Calculations on ordered Mo₀.₅W₀.₅B₂ in #187 (2/2 SL) with PET-MAD-S 1.6 (machine-learned potential) yield a shear modulus (VRH average) of 194.2 GPa, a Young's modulus E in the Hill approximation of 467.3 GPa, a highest phonon frequency at q = 0 for the cell used in the calculation of 919.6 cm^-1, a Poisson's ratio (Voigt–Reuss–Hill average) of 0.203, an aggregate compressional wave velocity VP of 7.301 km s⁻¹ and a transverse acoustic velocity vT in polycrystalline form of 4.456 km s⁻¹.
Calculations on NbSbTe₈ in #83 (2/2 SL) with PBE yield an E_f of -0.12 eV/atom.
Calculations on CoNiSi2Ge2 in R-3m (2 + 2 superlattice) with MACE-MPA-0 (machine-learned potential) yield a bulk elastic modulus of 146 GPa.
Calculations on cubic barium metaplumbate in #221 with PBEsol (remark: doubtful: it includes the strain energy of another functional's geometry) yield an E_f of -1.76 eV/atom.
With PBEsol, we obtain for Co2PtCu in P2/m a V/N of 12.0 Å^3/atom.
Calculations on CoCu₂NiTi₄ in #11 (2/2 SL) with EAM (force field) yield a bulk elastic modulus of 115 GPa.
With PBE, we obtain for Be₄CuMg in #216 a DOS within ~0.4 eV of EF of 0.213 states/eV per atom.
Calculations on Al₂LaO₆Sb in #123 (1/1 SL) with r2SCAN (remark: doubtful) yield a harmonic mean of the directional hole effective masses of 1.139 mₑ.
Calculations on a sheet of Al2SeS (two layers, parallel, Se over Al) with HSE06 (remark: doubtful) yield a valence band maximum below the vacuum level of 6.39 eV.
Calculations on Zn6SSe5 in Cm with PBEsol yield a harmonic mean of the directional hole effective masses of 0.302 mₑ.
With PBEsol, we obtain for Cu₂GeSiY in #107 a DOS within ~0.4 eV of EF of 0.223 states/eV per atom.
With LDA (VWN), we obtain for Zr2CSe MAX phase in P63/mmc a DOS within ~0.4 eV of EF of 0.244 states/eV per atom.
With PBE+D3(BJ), we obtain for a freestanding sheet of NbSe₂ (niobium diselenide) (bilayer, parallel stacking, Se over Se) a work function φ of 5.55 eV.
With HSEsol, we obtain for a freestanding sheet of SnO₂ (tin dioxide) (parallel-stacked bilayer with O directly above non-interfacial O) a conduction band minimum below the vacuum level of 5.84 eV.
In the lab, V (Im-3m) shows a plasma energy of 5.16 eV (Drude fit by eye to infrared optical constants). Calculations on bcc vanadium with r2SCAN yield a DOS within ~0.4 eV of EF of 1.555 states/eV per atom, a direction-averaged ωp of 8.196 eV and a mean ρ0 × λ over crystal directions of 3.538 10⁻¹⁶ Ω m².
With LDA, we obtain for a freestanding sheet of SeTeW (two monolayers stacked with a 180° twist, selenium above tungsten) (remark: doubtful) a conduction band minimum below the vacuum level of 3.44 eV.